First-principles data

According to MACE-MPA-0 (machine-learned potential), Al5CuMoW (space group No. 123) (+0.75% shear strain between [110] and [001]) has a strain-induced change in total energy of 0.264 meV atom⁻¹ and a shear component of the stress tensor of 0.788 GPa.
Measurements on Al0.5Ga0.5N (alloy, P63mc) find an electronic permittivity of 4.4 (film, in the basal plane, infrared ellipsometry). According to LDA, AlGaN2 (space group No. 156) has an average high-frequency dielectric constant of 5.097, a directionally averaged long-wavelength refractive index of 2.258 and an optical birefringence (extraordinary minus ordinary) of 0.036.
At the GGA-PBE level, Au5In3O4 (space group No. 12) (remark: doubtful) shows a lattice parameter a of 13.08 Å and a lattice constant b of 6.380 Å.
At the LDA level, SnSi4C5 (space group I-4m2) (remark: doubtful: it includes the strain energy of another functional's geometry) shows a formation energy per atom of 0.03 eV atom⁻¹.
At the GGA-PBE level, AlMg14Sb (space group No. 187) (-1.2% biaxial strain in the (10-10) plane) shows an average volume per atom of 22.2 Å^3/atom.
According to GGA-PBE, Al4Ti (space group No. 166) (on the lattice of CoAl4) has a ρλ product along [001] of 20.18 10⁻¹⁶ Ω m².
According to GGA-PBEsol, Zr3NbC4 (space group Pm-3m) has a crystallographic density Dx of 7.024 g cm⁻³, an average nearest-neighbor distance of 2.305 Å, a lattice parameter a of 4.611 Å and an average distance from the Nb site to its 6 nearest neighbors of 2.305 Å.
Experimentally, HgS (F-43m) has a density of 7.73 g/cm³ (β (black), powder) and a = 5.852 Å (sphalerite, 298 K). According to GGA-PBEsol, β-HgS has a crystallographic density Dx of 7.625 g cm⁻³, an average nearest-neighbor distance of 2.543 Å, a lattice parameter a of 5.874 Å and an average distance from the Hg site to its 4 nearest neighbors of 2.543 Å.
Measurements on GaSb (F-43m) find a band gap of 0.8 eV (80 K, optical absorption edge). According to RPBE+D4, zinc-blende GaSb (space group F-43m) has a calculated minimum direct band gap of 0.281 eV.
Measurements on CaMg2Sb2 (P-3m1) find a volume of 28.51 Å³/atom (diffraction). At the GGA-PBEsol level, CaMg2Sb2 (space group No. 164) shows an average volume per atom of 27.9 Å^3/atom.
According to GGA-PBE, Ge3S2Se (space group No. 164) has a B0 of 61 GPa.
At the GGA-PBE level, Cu2NiS8Ti3 (space group No. 166) shows a lattice parameter a of 6.991 Å, a cell length c of 17.50 Å, a crystallographic density Dx of 3.939 g cm⁻³, an average nearest-neighbor distance of 2.311 Å, a shortest bond length from Ti to its first coordination sphere of 2.436 Å and a longest center-to-vertex distance in the Ti coordination polyhedron of 2.450 Å.
At the LAK level, CdS6Zn5 (space group No. 160) (+2% uniaxial strain along [0001], other dimensions held) shows a calculated minimum direct band gap of 2.508 eV.
According to GGA-PBEsol, Ba2OS (space group No. 166) (+1% biaxial strain in the (0001) plane) has a lattice parameter a of 4.190 Å, a cell length c of 20.44 Å, a crystallographic density Dx of 5.172 g cm⁻³, an average nearest-neighbor distance of 2.899 Å, a shortest bond length from Ba to its first coordination sphere of 2.833 Å and a longest center-to-vertex distance in the Ba coordination polyhedron of 3.096 Å.
At the GGA-PBEsol level, IrRu5 (space group No. 155) (-2% uniaxial strain along [11-20]) shows an average volume per atom of 13.3 Å^3/atom.
According to LDA, C5Ge3Si4Sn4 (space group No. 156) (at 1.5 GPa) has an average volume per atom of 16.1 Å^3/atom.
According to rev-vdW-DF2, Al2Ge4O11 (space group No. 2) (+1% uniaxial strain along [010]) has an average volume per atom of 13.9 Å^3/atom.
At the GGA-PBE level, YTaBr2Cl6 (space group P1) (+0.5% uniaxial strain along [001]) shows an electron effective mass m* of 2.19 m0.
According to LDA, Cl2Mn (space group No. 12) (-3% biaxial strain in the (001) plane, other dimensions held) has an electron effective mass m* of 1.59 m0.
According to rSCAN, Mg5Na2Sn3 (space group No. 139) (remark: doubtful) has an electronic density of states near the Fermi level (within about 0.2 eV) of 0.289 states/eV per atom.
In the lab, GeMg2 (Fm-3m) shows a hole mass of 0.31 m_e (CaF2 type, two degenerate upper valence bands, single value) and a melting point of 1115 °C (CaF2 type, congruent, thermal analysis). At the r²SCAN level, antifluorite GeMg2 (space group No. 225) shows a hole effective mass mh* harmonically averaged over directions of 0.201 m0 and a melting point of 1457 K.
According to PW91, GeO3Sn (space group No. 38) has a calculated energy gap of 1.02 eV.
At the AM05 level, antifluorite Be2C shows a frequency of the lowest Γ-point optical mode (negative values denote imaginary frequencies) of 660.4 1/cm.
In the lab, GaN (P63mc) shows a volume of 11.52 Å³/atom (diffraction). According to LDA, rocksalt GaN has an average volume per atom of 9.2 Å^3/atom.
According to GGA-PBEsol, BaHfO6SrZr (space group No. 47) has a crystallographic density Dx of 6.893 g cm⁻³, an average nearest-neighbor distance of 2.236 Å, a lattice parameter a of 4.142 Å, a lattice constant b of 5.860 Å, a cell length c of 5.863 Å and an average distance from the Hf site to its 6 nearest neighbors of 2.065 Å.
At the GGA-PBEsol level, HfO8Ti3 (space group No. 47) (+0.8% uniaxial strain along [010]) shows a calculated minimum direct band gap of 1.864 eV.
At the PET-OMat-S (machine-learned potential) level, PtSi4Ti3 (space group No. 6) shows an average volume per atom of 15.0 Å^3/atom.
According to r²SCAN, V6AlSiC4 (space group P-6m2) (remark: doubtful: it includes the strain energy of another functional's geometry) has a formation energy per atom of -0.62 eV atom⁻¹.
At the HSE level, ZrSi2Ge3 (space group P3m1) shows a calculated minimum direct band gap of 0.862 eV.
At the rSCAN level, Ag3AuCu2Sn2 (space group No. 38) (-0.75% biaxial strain in the (001) plane) (remark: doubtful) shows a strain-induced change in total energy of 0.394 meV atom⁻¹.
Experiment gives unstrained HfO4Ti (Pbcn) a density of 7.21 g/cm³. At the GGA-PBE level, HfO4Ti (space group No. 7) (+0.5% uniaxial strain along [100]) shows a lattice parameter a of 5.001 Å, a lattice constant b of 4.976 Å, a cell length c of 5.362 Å, a crystallographic density Dx of 7.277 g cm⁻³, an average nearest-neighbor distance of 1.926 Å and a shortest bond length from O to its first coordination sphere of 1.846 Å.
According to MACE-MPA-0 (machine-learned potential), Ag2AsIPb (space group No. 156) has a frequency of the lowest Γ-point optical mode (negative values denote imaginary frequencies) of 24.80 1/cm.